Computed values

Formula & Symmetry & Functional & Volume per atom [A^3/atom] & experimental value \\
\hline
H$_4$B$_2$O$_4$ & P2$_1$/c & BEEF-vdW & 10.3 & volume 8.98 Å³/atom (273 K, diffraction) \\
chalcopyrite CuInSe2 & I-42d & DFT-r2SCAN & 24.5 & volume 24.30 Å³/atom (293 K, diffraction) \\
NaBaP$_3$O$_9$ & P2$_1$2$_1$2$_1$ & revPBE & 15.6 & volume 14.02 Å³/atom (diffraction) \\
Y$_5$Pb$_3$ & P6$_3$/mcm & HSE06+D3 & 27.7 & - \\
InBr$_3$ & C2/m & DFT-PBE & 37.8 & volume 30.33 Å³/atom (diffraction) \\
cubic Laves phase LuAl2 & Fd-3m & HSE06+D3 & 18.4 & - \\
Mn$_2$O$_3$ & Pbca & optB88-vdW & 10.6 & volume 10.43 Å³/atom (diffraction) \\
CeB$_4$ & P4/mbm & r2SCAN+D3 & 10.4 & volume 10.62 Å³/atom (diffraction) \\